When Ba₃IrO₆ in C2/m is calculated with mBEEF, the magnetic moment per atom is 0.30 μ_B/atom.
When ScSb₃Se₄Te₂ in Cm (uniaxial ε_[010] = -3%, ε⊥ = 0) is calculated with revPBE0, the computed band-gap energy is 1.43 eV.
When Ti6CoPt in I4/mmm (-2% biaxial strain in the (001) plane) is calculated with MS-PBEl (remark: doubtful: the average over energy may be far from the value at the Fermi level itself, and can even change the other way), the DOS near EF (about ±0.2 eV) is 1.181 states/eV per atom.
When Pb₂GeMgTe₄ in Cmmm is calculated with r2SCAN meta-GGA (remark: doubtful: the gap is so narrow that the bands may be crossed or inverted), the computed band-gap energy is 0.11 eV.
When GeO₂ in I4₁/amd is calculated with DFT (PBEsol), the atomic volume is 10.5 Å^3/atom. In the lab, GeO2 (P42/mnm) shows a volume of 9.26 Å³/atom (diffraction).
When Rh2Cu2Zn in R-3m is calculated with HSE06 hybrid DFT, the ΔHf is -0.01 eV atom⁻¹.
When ordered PbHf₀.₅Ti₀.₅O₃ in Fm-3m is calculated with HSE06 hybrid DFT, the computed direct band gap is 3.589 eV and the hole effective mass (harmonic mean over directions) is 0.448 m_0.
We ran r²SCAN+D3(BJ) on C₂₂H₂₄S₂ in P-1 (under an applied pressure of 2 GPa) and found that its average electron effective mass is 4.34 m_0.
When SrAgO₂ in P4/mmm is calculated with SevenNet-l3i5 (machine-learned potential), the elastic stiffness c44 is 18.66 GPa, the VRH Poisson's ratio is 0.288, the polycrystalline P-wave velocity is 4.789 km/s, the transverse elastic wave velocity in the polycrystal is 2.613 km/s and the θD from the mean sound velocity is 347.9 K.
When ordered WS₀.₅Se₁.₅ in P3m1 is calculated with GFN1-xTB (tight binding), the B0 is 57 GPa.
We ran HSE06 hybrid DFT on MgCd₂Zn₄Te₇ in R3m (under an applied pressure of 1 GPa) and found that its volume strain εV is -2.169 %.
We ran PET-OMAD-S (machine-learned potential) on SnCdSe₂ in P4/mmm and found that its ΔHf is -0.45 eV atom⁻¹.